Computed values

HfZr₂S₅Se [P3m1] | PET-OMat-S+D3(BJ) (machine-learned potential) | elastic constant C44 14.60 GPa | Poisson's ratio (Hill average) 0.222
Ga2S2Te [I41md], at 1 GPa | DFT (PBEsol) (remark: without LO-TO splitting) | highest zone-center phonon 396 cm⁻¹
gallium phosphide GaP [R3̄m] | GFN1-xTB (tight binding) | elastic constant C44 33.74 GPa | Poisson's ratio (Hill average) 0.265 | Vickers hardness (empirical estimate) 5.019 GPa | longitudinal speed of sound in a polycrystal 5.412 km/s | transverse speed of sound in a polycrystal 3.060 km/s | elastic Debye temperature 353.5 K; vs measured: GaP (F-43m): Poisson's ratio = 0.31 (single crystal), Knoop hardness = 8.34 GPa, longitudinal speed of sound = 6.32 km/s (298 K), transverse speed of sound = 3.75 km/s; GaP (sphalerite, F-43m): Debye temperature = 446 K
Mg₂GeO₄ [Fd3̄m], +1% biaxial strain in the (110) plane | HSE06@PBE | calculated band gap 4.95 eV; vs measured: Mg2GeO4 (spinel, Fd-3m): optical gap = 5.1 eV (film, spectroscopic ellipsometry)
lead tin arsenide PbSnAs₂ [R3m] | DFT (PBEsol) | density of states within about 0.2 eV of the Fermi level 0.479 states/eV per atom
TiTaCN [P4/mmm] | PET-MAD-S 1.6 (machine-learned potential) | elastic constant C44 135.5 GPa | Poisson's ratio (Hill average) 0.231 | longitudinal speed of sound in a polycrystal 6.944 km/s | transverse speed of sound in a polycrystal 4.110 km/s | elastic Debye temperature 621.2 K
lithium indium gallium antimonide Li₄In₂GaSb [R3̄m] | DFT (PBEsol) | density of states within about 0.2 eV of the Fermi level 0.312 states/eV per atom
LiNbO3-type InFeO3 [R3c], +1% biaxial strain in the (11-20) plane | r2SCAN meta-GGA (remark: not the ground state) | lattice constant a 5.332 Å | lattice constant c 14.27 Å | density 6.258 g/cm³ | mean distance to the nearest neighbour 1.978 Å | shortest distance from O to its first shell of neighbours 1.936 Å | longest distance from O to its first shell of neighbours 2.251 Å
Pd-Au compound PdAu [R3̄m], +1% biaxial strain in the (0001) plane | vdW-DF-cx | density of states within about 0.2 eV of the Fermi level 0.616 states/eV per atom | mean Fermi velocity 5.159 10⁵ m/s | energy relative to the unstrained cell 2.599 meV/atom | mean in-plane stress, positive in tension 2.554 GPa
tetragonal LaOCl [P4/nmm], -3% biaxial strain in the (001) plane | AM05 | volume 18.7 Å³ per atom; vs measured: unstrained LaOCl (P4/nmm): volume = 19.46 Å³/atom (diffraction)
Ni2NBr [P-4m2] | PET-OMAD-S (machine-learned potential) | lowest optical phonon at the zone centre (negative if imaginary) 96.62 cm⁻¹
InGa2Al2As5 [I-4m2], +3% biaxial strain in the (001) plane, other dimensions held | SevenNet-l3i5 (machine-learned potential) | energy relative to the unstrained cell 17.69 meV/atom | mean in-plane stress, positive in tension 3.547 GPa
tetragonal SrHfO₃ [I4/mcm] | SevenNet-l3i5 (machine-learned potential) | volume 13.9 Å³ per atom
magnesium titanium oxide MgTi₄O₈ [R3̄m] | r2SCAN meta-GGA | density of states within about 0.4 eV of the Fermi level 0.321 states/eV per atom
lead strontium hafnium oxide PbSrHf₂O₆ [Pmm2], +1.5% shear strain between [010] and [100] | DFT (PBE) (remark: doubtful) | hole mass (harmonic mean over directions) 1.784 m_e
SrLi₄CTe [R3m], at 9 GPa | DFT (PBE) | change in volume -17.47 %
TiO₂-B, +1.2% biaxial strain in the (010) plane | DFT (PBEsol) (remark: doubtful) | electron effective mass 1.94 electron masses; vs measured: unstrained TiO2 (anatase, I41/amd): electron mass = 1 m_e (approximate)
ZrAl3-type Pd3In [I4/mmm], started as I4/mmm (form 1) | PET-OMAD-S (machine-learned potential) | bulk modulus 161 GPa
HfSnSSe₃ [P3m1] | PET-OMat-S+D3(BJ) (machine-learned potential) | lowest optical phonon at the zone centre (negative if imaginary) 26.76 cm⁻¹
lead tin titanium oxide Pb₂SnTiO₆ [P4/mmm] | r2SCAN meta-GGA (remark: doubtful: it includes the strain energy of another functional's geometry) | formation energy -2.06 eV per atom
CdZnSe2 [P-4m2], +3% biaxial strain in the (001) plane | DFT (PBEsol) | energy relative to the unstrained cell 7.468 meV/atom | mean in-plane stress, positive in tension 1.599 GPa
Zr2W3Ti3Si8 [Pmm2], +1% uniaxial strain along [001] | DFT (PBE) | lattice constant a 3.127 Å | lattice constant b 8.047 Å | lattice constant c 10.10 Å | density 7.206 g/cm³ | mean distance to the nearest neighbour 2.622 Å | shortest distance from Si to its first shell of neighbours 2.593 Å
face-centered cubic Nb | AM05 (remark: doubtful: the cell is unstable against strain in DFT) | elastic constant C11 -22.62 GPa | elastic constant C12 279.2 GPa | elastic constant C44 -58.44 GPa
In-Sn compound InSn [Cmme], at 1 GPa | r2SCAN meta-GGA | density of states within about 0.2 eV of the Fermi level 0.440 states/eV per atom | mean Fermi velocity 11.12 10⁵ m/s